DFT results

Within HSE06+D3, 4H-S₂Sn is found to have a lattice parameter a of 3.648 Å, a c of 12.22 Å, a density ρ of 4.310 g/cm^3, a mean NN distance of 2.557 Å and an average nearest-neighbor distance around S (CN = 3) of 2.557 Å. Experiment gives S2Sn (P63mc) a = 3.647, c = 11.811 Å (4-layer polytype). Experiment gives S2Sn (hexagonal, P-3m1) a density of 4.5 g/cm³.

Within PET-OMat-S+D3(BJ) (machine-learned potential), a 2D slab of PSi is found to have an E_form of -0.07 eV per atom.

As₂Mg₂Sr (I4/mmm) was studied in PBEsol (remark: doubtful: the gap is so narrow that the bands may be inverted), where its hole conductivity effective mass (directional harmonic mean) equals 0.384 m_0.

TaTi (P4/nmm) (2 + 2 superlattice) was studied in LDA, where its electronic DOS in a window of about ±0.4 eV centered on the Fermi energy equals 1.626 states/eV per atom.

HfNTiZn (P2/m) (1 + 1 superlattice) was studied in PET-OMAD-S (machine-learned potential), where its arithmetic mean of the Voigt and Reuss shear moduli equals 82.49 GPa, its E_Hill equals 206.9 GPa, its ν_H equals 0.254, its longitudinal acoustic velocity (polycrystalline average) equals 5.240 km/s, its polycrystalline shear wave velocity equals 3.009 km/s and its Θ_D (elastic) equals 413.5 K.

Within r²SCAN+D3(BJ), MoSe₈WZr₂ (Pm) (1 + 1 superlattice) is found to have an E_form of -0.94 eV per atom.

Within PBEsol, hexagonal close-packed Sn is found to have an electronic DOS in a window of about ±0.4 eV centered on the Fermi energy of 0.530 states/eV per atom.

Ag₂Al₃CuMoW (P4mm) (1 + 1 superlattice) was studied in EAM (force field), where its compression modulus equals 96 GPa.

Within SevenNet-0 (machine-learned potential), CaGeIrPtSi (P2₁/m) (2 + 2 superlattice) is found to have an atomic volume of 18.1 A^3/atom.

ScCu2Ag3 (Imm2) was studied in r2SCAN, where its electronic DOS in a window of about ±0.4 eV centered on the Fermi energy equals 0.519 states/eV per atom.

Within MS0, AsHf₂Sc (Cmcm) (remark: doubtful: it includes the strain energy of another functional's geometry) is found to have an E_form of -0.66 eV per atom.

K₆OSe₂ (P3̄m1) was studied in PBEsol, where its hole conductivity effective mass (directional harmonic mean) equals 1.224 m_0 and its median photon energy of the optical transitions equals 5.346 eV.